First-principles data

Task: estimate the HSE12s result for SnCoCuSe4 in Imma, #74 (lattice fixed to that of CuCoSnS4).
Answer: calculated E_g (direct) 0.657 eV

Task: estimate the PBEsol result for AlSr2BaO4F in I4/mcm, #140 (biaxially strained by -1.6% in the (110) plane).
Answer: calculated E_g (direct) 4.610 eV

Task: estimate the HSE06 result for PtZnLa2O6 in R-3, #148.
Answer: calculated E_g (direct) 3.512 eV

Task: estimate the evGW0@r²SCAN result for Na2H4BO4Cl in P4/nmm.
Answer: calculated E_g (direct) 8.448 eV

Task: estimate the GW (G0W0@r²SCAN) result for Ge2SeTe in Cm (+3% biaxial strain in the (001) plane, other dimensions held).
Answer: calculated E_g (direct) 1.046 eV

Q: What does WC give for AlN in Fm-3m, #225?
A: The calculated E_g (direct) is 5.815 eV.
Measurements on AlN (F-43m) find a smallest direct gap of 5.93 eV (film, spectroscopic ellipsometry).

Q: What does r2SCAN give for MnGeO3 ilmenite (biaxially strained by -1% in the (0001) plane)?
A: The calculated E_g (direct) is 2.216 eV.

Q: What does CAM-B3LYP give for ZrCdF6 in P-31c, #163 (biaxially strained by -0.5% in the (0001) plane)?
A: The calculated E_g (direct) is 11.36 eV.